Computed values

ordered Mg0.75Zn0.25O (P3m1, no. 156); PBE; volume: 12.2 Å³/atom
RbVNiO6 (Imma, no. 74); PET-OMat-S (machine-learned potential); volume: 13.3 Å³/atom
WN (P6_3/mmc, no. 194); LDA; volume: 9.8 Å³/atom; vs experimental value: WN (P-6m2): volume = 10.23 Å³/atom (diffraction)
Mn (Fm-3m, no. 225); PET-OMat-S (machine-learned potential); volume: 11.2 Å³/atom; vs experimental value: Mn (I-43m): volume = 12.20 Å³/atom (diffraction)
NaSi2 (P4132); PET-OMat-S (machine-learned potential); volume: 21.9 Å³/atom
Ba2CuWO6 (Fm-3m, no. 225); PBEsol; volume: 13.1 Å³/atom; vs experimental value: Ba2CuWO6 (I4/m): volume = 13.37 Å³/atom (diffraction)
Ga2AlAs3 (Imm2, no. 44); LDA; volume: 22.5 Å³/atom
Ca2RuO4 (Cmce, no. 64), (001) plane strained biaxially by -1%; r²SCAN; volume: 12.4 Å³/atom; vs experimental value: unstrained Ca2RuO4 (Pbca): volume = 12.69 Å³/atom (diffraction)
SnS (P-6m2, no. 187); PET-OMat-S (machine-learned potential); volume: 25.1 Å³/atom; vs experimental value: SnS (Pnma): volume = 24.31 Å³/atom (diffraction)
CsCrP2Se7 (C2, no. 5), pressurized to 1 GPa; PET-OMat-S (machine-learned potential); volume: 29.2 Å³/atom
Ba2TiNbO6 (P4/mmm); PBE; volume: 13.6 Å³/atom
cubic Ca2Si; PBEsol; volume: 29.9 Å³/atom
MnFe4Pt2Ni3 (P4mm, no. 99); PET-OMat-S (machine-learned potential); volume: 12.4 Å³/atom
In6Cr2PtO8 (R-3m, no. 166); PBE+U; volume: 15.8 Å³/atom
GaAlO3 (R32), -3.6% biaxial strain in the (10-10) plane; PBE; volume: 9.0 Å³/atom
CoNi3GeSi3 (Pm); PBEsol; volume: 12.0 Å³/atom
Sc3LaB (Pm-3m, no. 221); rSCAN; volume: 23.1 Å³/atom
Pt2Ni3 (I4/mmm, no. 139); SevenNet-0 (machine-learned potential); volume: 13.0 Å³/atom
Co2Pd2Mn (R3m, no. 160); PET-OMat-S (machine-learned potential); volume: 13.4 Å³/atom
TiWNS (P-6m2, no. 187); PET-OMat-S (machine-learned potential); volume: 12.6 Å³/atom
GeSi2 (P-3m1, no. 164); MACE-MPA-0 (machine-learned potential); volume: 21.3 Å³/atom
Ga5N2As3 (C2, no. 5); PBEsol; volume: 17.3 Å³/atom
t-ZrO2, (100) plane strained biaxially by -4.5%; rigid-ion Morse (force field) (remark: doubtful); volume: 10.4 Å³/atom; vs experimental value: unstrained ZrO2 (P42/nmc): volume = 11.16 Å³/atom (diffraction)
Hf2SnSiO8 (I-4m2, no. 119), (001) plane strained biaxially by +1%; r²SCAN; volume: 12.0 Å³/atom